HSE06 run on Rb2CrCl4 [I4/mmm] finished: average volume per atom = 30.1 Å³ per atom; vs observed: volume = 29.78 Å³/atom (diffraction)
PET-OMat-S (machine-learned potential) run on Si5C [P3m1] finished: average volume per atom = 16.8 Å³ per atom
HSE06 run on Na3LiCu4S4 [C2/m] finished: average volume per atom = 17.3 Å³ per atom
WC run on Cu2GaGe3 (copper gallium germanide) [P-4m2] finished: average volume per atom = 16.6 Å³ per atom
GGA-PBEsol run on rock-salt lanthanum monoxide, +3% biaxial strain in the (001) plane finished: average volume per atom = 17.3 Å³ per atom
CHGNet 0.3.0 (machine-learned potential) run on InAl2BN4 [P-42m], +3% biaxial strain in the (001) plane finished: average volume per atom = 10.6 Å³ per atom
HSE06 run on Y3Sb2Te [P-3m1] finished: average volume per atom = 29.5 Å³ per atom
r²SCAN run on GaB2N2P [I-4m2], at 3 GPa finished: average volume per atom = 9.5 Å³ per atom
mBEEF run on Nb-Pd compound Nb4Pd [C2/m] finished: average volume per atom = 16.9 Å³ per atom
GGA-PBEsol run on Al4Se3STe2 [C2] (remark: doubtful: this method may have relaxed the cell to another structure than the given one) finished: average volume per atom = 23.3 Å³ per atom
HSE06 run on Mg-Au-Sn compound MgAu4Sn [F-43m] finished: average volume per atom = 19.9 Å³ per atom
r²SCAN run on Ca2RuIrGaSi [Pmm2] finished: average volume per atom = 20.6 Å³ per atom
GGA-PBEsol run on SiSn [Imm2], at 4 GPa finished: average volume per atom = 26.6 Å³ per atom
rVV10 run on MoZr3STe7 [P3m1] finished: average volume per atom = 28.9 Å³ per atom
GGA-PBEsol run on Ba2AgAuO4 (barium silver gold oxide) [C2/m] finished: average volume per atom = 17.4 Å³ per atom
r²SCAN run on Hf-Zr-Rh compound Hf2ZrRh [P4/mmm], -1.6% uniaxial strain along [110] finished: average volume per atom = 19.7 Å³ per atom